hexagonal GeO₂ was studied in DFT-PBE, where its calculated lowest direct band-gap energy E_dir equals 3.455 eV. Experimentally, it has a band gap of 6.6 eV (hexagonal, quartz type). Sn2SeTe (Amm2) (+1.5% biaxial strain in the (001) plane) was studied in rev-vdW-DF2, where its cell length a equals 4.512 angstrom, its b equals 4.459 angstrom, its c lattice constant equals 12.06 angstrom, its crystal density equals 6.075 g/cm^3, its mean nearest-neighbour (NN) spacing equals 2.828 angstrom and its shortest bond length from Te to its first coordination sphere equals 2.939 angstrom. Within DFT-r2SCAN, Ti (Fm-3m, #225) is found to have a volume per atom of 17 A^3/atom. When Ti (P63/mmc) is measured, the volume is 17.64 Å³/atom (diffraction). Within PW91, Pt₃Cu (Pmmm, #47) is found to have a density of states within about 0.2 eV of the Fermi energy of 1.388 states/eV per atom. Within DFT-r2SCAN, ordered InSb₀.₇₅P₀.₂₅ (P-43m, #215) is found to have a Hill shear modulus of 24.76 GPa, a Young's modulus (Voigt–Reuss–Hill average) of 63.57 GPa, an elastic stiffness coefficient c11 of 71.33 GPa, an elastic stiffness coefficient c12 of 37.79 GPa, an elastic stiffness coefficient c44 of 32.16 GPa and a Poisson's ratio (Voigt–Reuss–Hill average) of 0.284. WP2 (I4/mmm) was studied in r2SCAN+rVV10, where its calculated E_gap equals 0.0 eV. In experiments on WP2 (Cmc21), the band gap is 0 eV (a metal, no gap). Zr2TiC (P63/mmc) was studied in DFT-PBEsol, where its heat of formation equals -0.4 eV per atom. ordered Sc₀.₅Al₀.₅N (C2/m, #12) was studied in DFT-r2SCAN, where its volume per atom equals 10 A^3/atom. wurtzite AlSb (biaxially strained by +1% in the (11-20) plane, cell otherwise fixed) was studied in r2SCAN+D4, where its strain energy E_s equals 2.474 meV/atom and its mean in-plane stress (negative in compression) equals 1.343 GPa. B₂Nb₂SO₇ (Cm, #8) (ε_biax = -2% in the (010) plane) was studied in DFT-PBE, where its volume per atom equals 10 A^3/atom. Within DFT-PBE, CsNaSe (P4/nmm, #129) (remark: without LO-TO splitting) is found to have an ω_max(Γ) of 180 cm^-1. δ-AuSn (+1% [11-20] uniaxial strain) was studied in LAK, where its density of states within about 0.2 eV of the Fermi energy equals 0.335 states/eV per atom, its mean Fermi speed equals 11.54 10⁵ m/s, its strain energy E_s equals 0.247 meV/atom and its uniaxial tensile stress (negative in compression) equals 0.306 GPa. YHg (R-3m, #166) was studied in DFT-PBEsol, where its density of states within about 0.2 eV of the Fermi energy equals 0.867 states/eV per atom, its mean Fermi speed equals 4.993 10⁵ m/s, its Hill shear modulus equals 23.58 GPa, its Young's modulus (Voigt–Reuss–Hill average) equals 62.74 GPa, its energy relative to the CsCl-type phase equals 169.2 meV/atom and its Poisson's ratio (Voigt–Reuss–Hill average) equals 0.330. ZrSi₃C₄ (P3m1, #156) was studied in DFT-PBEsol, where its hole effective mass (harmonic mean over directions) equals 2.075 mₑ. In₂GaAs₃ (Imm2, #44) (fixed In₂GaSb₃ cell) was studied in DFT-r2SCAN, where its mean nearest-neighbour (NN) spacing equals 2.711 angstrom and its As-site bond length averaged over the 4 nearest neighbours equals 2.780 angstrom. beta-MgPd₃ was studied in EAM (force field), where its volume per atom equals 16 A^3/atom.